VCrSi2 in P21, No. 4 | vdW-DF | average volume per atom: 13.2 Å³ per atom
Ga6PAs5 in P3m1 | PBEsol | average volume per atom: 22.2 Å³ per atom
FeCr2Se4 in C2/m, No. 12, +1.5% biaxial strain parallel to (010) | LDA | average volume per atom: 15.2 Å³ per atom
MgCuO2 in P-6m2 | PET-OMat-S (machine-learned potential) | average volume per atom: 11.2 Å³ per atom
Nb2ZrMoO8 in Pmm2, No. 25, under uniaxial strain of +3% in the [010] direction | PBEsol | average volume per atom: 10.4 Å³ per atom
TaVGe2Si2 in Cm, No. 8 | PBEsol | average volume per atom: 14.3 Å³ per atom
cubic double perovskite MgSr2TeO6 in Fm-3m | PBE | average volume per atom: 12.9 Å³ per atom
Sr2Hf2O5Te in I422, No. 97 | PBEsol | average volume per atom: 16.4 Å³ per atom
CoNiGeSi in Pmc21, +1.5% uniaxial strain along [010] | PBEsol | average volume per atom: 12.3 Å³ per atom
NiAs-type manganese antimonide in P63/mmc, No. 194, NM calculation | RPBE | average volume per atom: 18.0 Å³ per atom; vs observed: MnSb (P63/mmc): volume = 21.42 Å³/atom (diffraction)
TiMoIr3Co3 in P-4m2, No. 115, +2% biaxial strain parallel to (001) | PET-MAD-S 1.6 (machine-learned potential) | average volume per atom: 13.2 Å³ per atom
WTaSTe3 in P3m1, No. 156, external pressure of 2 GPa | vdW-DF-C09 | average volume per atom: 22.7 Å³ per atom